Task: estimate the hybrid DFT (HSE06) result for SrCaPt3Cu (R3m).
Answer: theoretical electronic band gap 0.00 eV

Task: estimate the PET-OMat-S (machine-learned potential) result for VMnGa (I4mm, #107).
Answer: bulk modulus K 139 GPa

Q: What does DFT (r2SCAN) give for BaFe2PAs (I4mm, #107) (uniaxial strain ε = -0.75% along [100]) (remark: without LO-TO splitting)?
A: The maximum zone-center phonon frequency (no LO-TO splitting) is 421 cm^-1.

Q: What does DFT (r2SCAN) give for Nb2PtAl3 (Cmmm) (+1% biaxial strain in the (001) plane)?
A: The lowest Γ-point phonon frequency excluding acoustic modes (imaginary reported as negative) is 69.01 cm^-1.

Q: What does r²SCAN+D3(BJ)-ATM+SOC give for Cd8S6SeTe (R3m) (remark: doubtful: it includes the strain energy of another functional's geometry)?
A: The formation enthalpy is -0.77 eV/atom.

Task: estimate the vdW-DF3-opt1 result for Ca4Bi2O (I4/mmm).
Answer: theoretical lowest direct band-gap energy E_dir 1.076 eV

Q: What does RPA@r²SCAN give for SrPtAs (I41md)?
A: The formation enthalpy is -1.07 eV/atom.

Task: estimate the DFT (r2SCAN) result for rhombohedral perovskite lanthanum aluminate (+2.4% equibiaxial strain in (10-10)).
Answer: average volume per atom 11.2 Å³ per atom
Experiment gives unstrained LaAlO3 (R-3c) a volume of 10.85 Å³/atom (diffraction).

Task: estimate the GFN1-xTB (tight binding) result for GaAl2P3 (Imm2).
Answer: average volume per atom 21.7 Å³ per atom

Q: What does LDA (VWN) give for CaRuAs (P-6m2, #187)?
A: The DOS within ~0.2 eV of EF is 0.899 states/eV per atom.

Task: estimate the DFT (PBEsol) result for KS (P63/mmc).
Answer: average volume per atom 29.2 Å³ per atom

Q: What does DFT (PBEsol) give for Ta3ZrW2 (P4/mmm) (+1% uniaxial strain along [001])?
A: The lowest Γ-point phonon frequency excluding acoustic modes (imaginary reported as negative) is 63.93 cm^-1.

Q: What does DFT (PBEsol) give for α-germanium telluride (R3m, #160) (sheared by +3.6% between the [11-20] and [1-100] axes) (remark: without LO-TO splitting)?
A: The maximum zone-center phonon frequency (no LO-TO splitting) is 125 cm^-1.
Experiment gives unstrained GeTe (R3m) a highest zone-centre phonon of 123 cm⁻¹ (Raman).

Q: What does DFT (r2SCAN) give for SnSi2Ge2 (Cm, #8) (P = 1.5 GPa)?
A: The lowest Γ-point phonon frequency excluding acoustic modes (imaginary reported as negative) is 59.80 cm^-1.

Task: estimate the DFT (r2SCAN) result for CdAl2GeSbAs3 (Cm, #8).
Answer: hole effective mass mh* harmonically averaged over directions 0.175 m_0 and highest Γ-point phonon frequency of the simulation cell 343.9 cm^-1

Q: What does DFT (LDA) give for Ti4Ru (I4/m, #87)?
A: The DOS within ~0.2 eV of EF is 1.372 states/eV per atom.